HSEsol gives KIO4 in I41/a a cell volume per atom of 16.8 Å³ per atom. Measurements on it find a volume of 17.49 Å³/atom (diffraction).
HSE06+D3 predicts that full-Heusler Ru2HfSn has a formation energy of -0.99 eV per atom.
rVV10 predicts that La3CuGeSe7 in P63 has a calculated smallest direct gap of 1.03 eV. In the lab, it shows a band gap of 2.0 eV (hexagonal, approximate value).
SCAN gives Cu2MnAl Heusler alloy in Fm-3m a spin magnetic moment of Mn of 3.67 Bohr magnetons. As measured, it has an ordered moment of 3.7 μB (for Mn, 77 K, neutron diffraction).
G0W0@PBE predicts that Ba2YGaTe5 in Cmc21 (on the r2SCAN+rVV10 structure) has a calculated bandgap energy of 1.25 eV. Experiment gives it a band gap of 1.08 eV (powder, diffuse reflectance).
LDA gives Cs2AgF4 in Cmce a cell volume per atom of 18.9 Å³ per atom. As measured, Cs2AgF4 (I4/mmm) has a volume of 21.27 Å³/atom (diffraction).
OFR2 gives Zr5Ge3 in P63/mcm a net magnetization of 0.00 Bohr magnetons per atom.
r2SCAN gives fcc platinum an isotropic modulus of rigidity of 49.9 GPa, a tensile modulus (isotropic) of 141 GPa, an elastic stiffness constant C11 of 330 GPa, an elastic stiffness constant C12 of 242 GPa, an elastic stiffness constant C13 of 242 GPa and an elastic stiffness constant C33 of 330 GPa. Experiment gives it a shear modulus of 64 GPa (approximate, sample dependent), a Young's modulus of 171 GPa (298 K, commercially pure), a C11 of 347 GPa (cubic, single crystal, 298 K) and a C12 of 250.7 GPa (single crystal, 300 K).
HSEsol gives tenorite (cupric oxide) (remark: in its own antiferromagnetic order) a net magnetization of 0.00 Bohr magnetons per atom.
rVV10 predicts that Sr2SnS3F2 in Pnma has a calculated smallest direct gap of 1.79 eV.
vdW-DF3-opt2 predicts that cubic barium fluoride in Fm-3m has an elastic stiffness constant C33 of 92.8 GPa, an elastic stiffness constant C44 of 25.1 GPa and an elastic stiffness constant C66 of 25.1 GPa. In experiments on it, the C44 is 25.68 GPa (single crystal, 298 K).
revPBE+D3 predicts that Ni2In-type MnPtGa has a spin magnetic moment of Mn of 3.47 Bohr magnetons.
r2SCAN+D4 gives TmIn3 in Pm-3m a formation energy of -0.48 eV per atom.
rVV10 predicts that Nb2CAs MAX phase in P63/mmc has a lattice parameter along the a axis of 3.368 Å and a c lattice constant of 12.067 Å. In experiments on it, a = 3.31, c = 11.9 Å (MAX phase).
PBE0 gives Fe3Al2Si4 in Cmcm a cell volume per atom of 12.1 Å³ per atom. Experiment gives Fe3Al2Si4 (Cmcm) a volume of 12.81 Å³/atom (293 K, diffraction).
HSE06+D3 gives sylvite (potassium chloride) (remark: without LO-TO splitting) a highest phonon wavenumber at q = 0 (without LO–TO splitting) of 155 cm⁻¹. Experimentally, KCl (Fm-3m) has a highest zone-centre phonon of 145.4 cm⁻¹.
PBE predicts that cotunnite-type lead bromide has a formation energy of -0.94 eV per atom. In the lab, it shows a formation enthalpy of -0.9628 eV/atom (orthorhombic, 298 K).
optB86b-vdW gives V6O13 (hexavanadium tridecaoxide) in C2/m (remark: in its own antiferromagnetic order) a net magnetization of 0.00 Bohr magnetons per atom.
r2SCAN0 predicts that rock-salt AgCl in Fm-3m has a static k value of 10.8. Experimentally, AgCl (Fm-3m) has a static permittivity of 11.15 (295 K).
LDA gives Tm2ZnS4 in Pnma a lattice parameter along the a axis of 13.052 Å, a unit cell dimension b of 7.615 Å and a c lattice constant of 6.135 Å. In the lab, Tm2ZnS4 (Pnma) shows a = 13.308, b = 7.769, c = 6.285 Å (diffraction, on the paper's own axes).
vdW-DF-cx gives cubic titanium tetrabromide a formation energy of -1.17 eV per atom. Experimentally, it has a formation enthalpy of -616.5 kJ/mol (powder, 298.15 K, calorimetry of the direct reaction of titanium with bromine).
LAK gives TlBiS2 (thallium bismuth sulfide) in R-3m a cell volume per atom of 29.2 Å³ per atom. When TlBiS2 (R-3m) is measured, the volume is 26.59 Å³/atom (295 K, diffraction).
RPBE predicts that Y2Fe14B in P42/mnm has a lattice parameter along the a axis of 8.813 Å and a c lattice constant of 12.045 Å. Experiment gives Y2Fe14B (P42/mnm) a = 8.77, c = 12.04 Å (tetragonal R2Fe14B).
r2SCANh predicts that hauerite (manganese disulfide) in Pa-3 has a calculated smallest direct gap of 2.27 eV.
MACE-MPA-0 (a learned potential that was trained on PBE), at its own relaxed structure and not DFT's gives A15 niobium-tin a formation energy of -0.20 eV per atom. Measurements on NbSn0.3333 (alloy, Pm-3n) find a formation enthalpy of -21.59 kJ/mol (298 K, Knudsen effusion mass spectrometry at high temperature).
CAM-B3LYP predicts that LiCu3TiS4 in P-43m (on the r2SCAN structure) has a calculated smallest direct gap of 5.83 eV.
r2SCAN+rVV10, corrected for spin-orbit coupling predicts that FeTe2O5Br in P21/c has a formation energy of -1.18 eV per atom.
B3LYP predicts that neodymium aluminate perovskite in R-3c (remark: 4f levels left out) has a calculated smallest direct gap of 6.28 eV.
revPBE gives K2EuGeSe5 in P21/c (remark: it relaxed far from the starting structure) a spin magnetic moment of Eu of 6.80 Bohr magnetons.
r2SCAN+D3 gives chalcopyrite cadmium silicon phosphide a frequency of the highest optical mode at Γ with LO–TO splitting of 512 cm⁻¹.
HSE06 predicts that CoBr2 (cobalt(II) bromide) in P-3m1 has a static k value of 5.4.
r2SCAN gives Ba2HgS5 in Pnma a lattice parameter along the a axis of 12.241 Å, a unit cell dimension b of 8.725 Å and a c lattice constant of 8.423 Å. As measured, Ba2HgS5 (Pnma) has a = 12.19, b = 8.677, c = 8.371 Å (293 K, diffraction, on the paper's own axes).